Compound & Space group & Case & Theory & Remark & Result & lab value \\
\hline
Zn$_{6}$S$_{5}$Te & Cm & [100] axis strained uniaxially by +1% & PBE & - & V/N 21.7 Å³ per atom & - \\
Cs5RbBr6 & P2/m & -0.8% uniaxial strain along [100] & PBE & - & theoretical energy gap 4.18 eV & - \\
Mg2GeSiN4 & Pc & - & PBEsol & - & formation energy from the elements -1.01 eV per atom & - \\
thallium antimony sulfide & R$\bar{3}$m & - & r2SCAN & - & lowest optical phonon frequency at Γ (imaginary shown as negative) -29.18 cm⁻¹ & - \\
ferrous selenide & P6$_{3}$/mmc & [1$\bar{1}$00] axis strained uniaxially by +1.5% & PBEsol & - & mean transverse normal strain -0.460 % & - \\
SnCuO$_{2}$ & - & nanosheet, in-plane strain: +1.5%, biaxial & LDA & doubtful & E$_{vac}$ − E$_{F}$ 5.42 eV & - \\
AlB3N2P2 & R3m & at 3 GPa & LAK & - & electron effective mass 0.43 m_e & - \\
HfSeTe & - & nanosheet & optB88-vdW & doubtful & ionization potential 4.42 eV & - \\
9R metallic lithium & R$\bar{3}$m & - & r2SCAN & - & V/N 20.4 Å³ per atom & volume 21.06 Å³/atom (20 K, diffraction) \\
Ti5Pt3Si8 & Pm & - & r2SCAN & - & V/N 14.7 Å³ per atom & - \\
HfSn2S3Se3 & P3m1 & - & PBE+D3(BJ) & - & crystallographic density D$_{x}$ 5.819 g/cm^3; mean nearest-neighbour distance 2.620 angstrom; lattice parameter a 3.721 angstrom; c lattice constant 17.83 angstrom; average nearest-neighbor distance at the 6-coordinate Hf site 2.618 angstrom & - \\
ordered Cd$_{0.2}$Zn$_{0.8}$Se & R3m & under biaxial strain of -1% in the (0001) plane & MACE-MPA-0 (machine-learned potential) & - & strain-induced change in total energy 1.662 meV atom⁻¹; average in-plane normal stress (+ tensile, − compressive) -1.084 GPa & - \\
cubic zinc(II) sulfide & - & under biaxial strain of -1% in the (111) plane & PBE & without LO-TO splitting & maximum zone-center phonon frequency (no LO-TO splitting) 270 cm⁻¹ & unstrained ZnS (F-43m): highest zone-centre phonon 277 cm⁻¹ (Raman scattering at room temperature) \\
zirconium germanate & I$\bar{4}$m2 & - & r2SCAN & - & electron effective mass 0.59 m_e & - \\
ordered Si$_{0.5}$Sn$_{0.5}$ & F$\bar{4}$3m & - & r2SCAN & - & crystallographic density D$_{x}$ 4.474 g/cm^3; mean nearest-neighbour distance 2.606 angstrom; lattice parameter a 6.018 angstrom; minimum nearest-neighbour distance for Sn 2.606 angstrom & - \\
rutile-type ZrO2 & P42/mnm & +1.2% biaxial strain in the (001) plane & rigid-ion Morse (force field) & - & strain-induced change in total energy 5.027 meV atom⁻¹; average in-plane normal stress (+ tensile, − compressive) 5.181 GPa & - \\
Fe2SSe & P4mm & - & r2SCAN & doubtful & density of states N(E) averaged over approximately E$_{F}$ ± 0.2 eV 0.568 states/eV per atom; avg. Fermi velocity v$_{F}$ 2.929 10⁵ m/s & - \\
In$_{2}$Ni$_{3}$Cu & P$\bar{6}$m2 & under biaxial strain of +1% in the (0001) plane & PBEsol & doubtful & relative change in the (0001) interplanar spacing -0.603 % & - \\
MoNaO$_{2}$ & R$\bar{3}$m & under biaxial strain of -0.75% in the (11$\bar{2}$0) plane & LDA & - & density of states N(E) averaged over approximately E$_{F}$ ± 0.2 eV 0.261 states/eV per atom; avg. Fermi velocity v$_{F}$ 6.373 10⁵ m/s & - \\
ZrNbO$_{4}$ & P$\bar{4}$m2 & under biaxial strain of -1.2% in the (001) plane & r2SCAN & - & density of states N(E) averaged over approximately E$_{F}$ ± 0.2 eV 0.645 states/eV per atom & - \\
Ga$_{2}$AlP$_{3}$ & I$\bar{4}$m2 & - & r2SCAN & - & hole effective mass (harmonic mean over directions) 0.273 m_e & - \\
Pb2HfTiO6 & P4/mmm & at 5 GPa & PBE & - & theoretical minimum vertical band gap 1.666 eV & - \\
AgHfGe & P$\bar{6}$2m & external pressure of 2 GPa & LAK & - & V/N 18.4 Å³ per atom & - \\
ordered WGe$_{0.5}$Si$_{1.5}$ & Cm & - & MACE-MPA-0 (machine-learned potential) & without LO-TO splitting & maximum zone-center phonon frequency (no LO-TO splitting) 381 cm⁻¹ & - \\